compound & space group & case & measured & method & remark & result \\
\hline
Ag$_{3}$AuO$_{2}$ & No. 166 & - & - & r2SCAN meta-GGA & - & highest phonon frequency 591 cm-1; highest longitudinal phonon frequency at gamma 591 cm-1; mean phonon frequency 218 cm-1; Debye temperature of the mean phonon frequency 418 K; widest phonon gap 162 cm-1; zero point energy 40.5 meV/atom \\
HfNiCuSi2 & I-4m2 & - & - & r2SCAN meta-GGA & - & resistivity at 300 K (a) 12 μΩ cm; resistivity at 300 K (c) 12 μΩ cm \\
LaPd$_{4}$In$_{2}$ & No. 139 & - & - & r2SCAN meta-GGA & - & electron phonon coupling lambda 0.38; three lowest branches share of lambda 25 %; superconducting temperature 0.13 K; superconducting temperature anisotropic 0.17 K; superconducting temperature by McMillan's formula 0.15 K; superconducting temperature by Allen and Dynes formula 0.15 K \\
Ca$_{2}$Pt$_{3}$O$_{8}$ & No. 166 & electron transport & - & r2SCAN + spin-orbit coupling & - & highest power factor over relaxation time (300 K) 23 ×10¹⁰ W/(m K² s); highest power factor over relaxation time (600 K) 33 ×10¹⁰ W/(m K² s); highest power factor over relaxation time (900 K) 35 ×10¹⁰ W/(m K² s) \\
SrZn2F6 & P-31m & - & - & r2SCAN meta-GGA & - & strongest Raman line 450 cm-1; strongest Raman line percent of area 45; strongest Raman line efficiency 10 ×10⁻⁹ per cm per sr; total Raman efficiency 23 ×10⁻⁹ per cm per sr; mean electronic permittivity 2.18 \\
CdBeS$_{2}$ & No. 122 & - & - & r2SCAN meta-GGA & - & highest phonon frequency 575 cm-1; highest longitudinal phonon frequency at gamma 575 cm-1; mean phonon frequency 278 cm-1; Debye temperature of the mean phonon frequency 533 K; widest phonon gap 125 cm-1; zero point energy 51.7 meV/atom \\
tsumgallite (gallium oxide hydroxide) & - & temp. 300 K & - & r2SCAN meta-GGA & - & frequency below which heat is carried (50%) 88 cm-1; frequency below which heat is carried (90%) 251 cm-1 \\
Ba$_{2}$ZrSnO$_{6}$ & No. 225 & - & BaZr0.5Sn0.5O3 (alloy, Pm-3m): band gap = 4.2 eV (UV-vis diffuse reflectance at room temperature) & r2SCAN meta-GGA & - & calculated least direct gap 4.83 eV; calculated band gap with spin-orbit coupling 4.79 eV \\
CuCo$_{4}$GaSe$_{8}$ & No. 216 & temp. 300 K & - & r2SCAN meta-GGA & - & frequency below which heat is carried in 100 nm grains (50%) 66 cm-1; frequency below which heat is carried in 100 nm grains (90%) 141 cm-1 \\
RbAuBr$_{4}$ (rubidium tetrabromoaurate(III)) & No. 14 & - & RbAuBr4 (phase not stated): refractive index = 2.02 (at 589 nm, middle principal value) & HSE06 hybrid DFT & - & electronic permittivity 3.93; refractive index 1.98; birefringence 0.202; reflectance below the gap 0.108; electronic polarisability 23.1 Å³ per formula unit \\
LiNb$_{3}$O$_{8}$ (lithium triniobate) & No. 14 & mobile holes (h⁺) & - & r2SCAN + spin-orbit coupling & The holes are so heavy that they may hop rather than move in bands, which the calculation assumes & Seebeck coefficient at 900 K (doping 1e+18 per cm³) 822 μV/K; Seebeck coefficient at 900 K (doping 1e+19 per cm³) 624 μV/K; Seebeck coefficient at 900 K (doping 1e+20 per cm³) 426 μV/K; Seebeck coefficient at 900 K (doping 1e+21 per cm³) 230 μV/K \\
AlCrO$_{3}$ & No. 148 & - & - & r2SCAN+U and HSE06 & - & highest polar longitudinal frequency 824 cm-1 \\
rutile-like Co(dca)2 & - & - & - & r2SCAN meta-GGA & without LO-TO splitting & highest zone-center phonon 2332 cm⁻¹ \\
Se$_{2}$S & No. 1 & - & - & r2SCAN + spin-orbit coupling & The undoped crystal's own electrons and holes change the coefficient by 10 μV/K or more up to 10¹⁸ per cm³ at 900 K, and the second set's often at heavier doping and lower temperature too. Those values hang on the gap, and on giving electrons and holes the same relaxation time. r2SCAN usually makes a gap too narrow. HSE06 gives these bands a gap of 1.95 eV & undoped Seebeck coefficient with scattering by density of states (900 K) -765 μV/K \\
Au2InGa2 & P63/mmc & - & - & r2SCAN meta-GGA & - & plasma energy (a) 7.2 eV; plasma energy (c) 5.0 eV \\
RuGa$_{2}$ & No. 70 & - & - & r2SCAN meta-GGA & - & static dielectric constant 62.9 \\